{"compound": "tetragonal AuAg₄", "space_group": "I4/m", "system": "at 10 GPa", "method": "mBEEF", "volume [Å³ per atom]": 16.0}
{"compound": "orthorhombic Mg₂Pd₂Al", "space_group": "Immm", "method": "r2SCAN meta-GGA", "volume [Å³ per atom]": 17.3}
{"compound": "Mn3Si", "space_group": "Fm-3m", "method": "DFT (PBEsol)", "remark": "doubtful", "volume [Å³ per atom]": 10.8, "experimental value": "volume 11.71 Å³/atom (diffraction)"}
{"compound": "orthorhombic Ti₃Pt₂PdZn₂Al", "space_group": "Amm2", "method": "DFT (PBEsol)", "volume [Å³ per atom]": 14.7}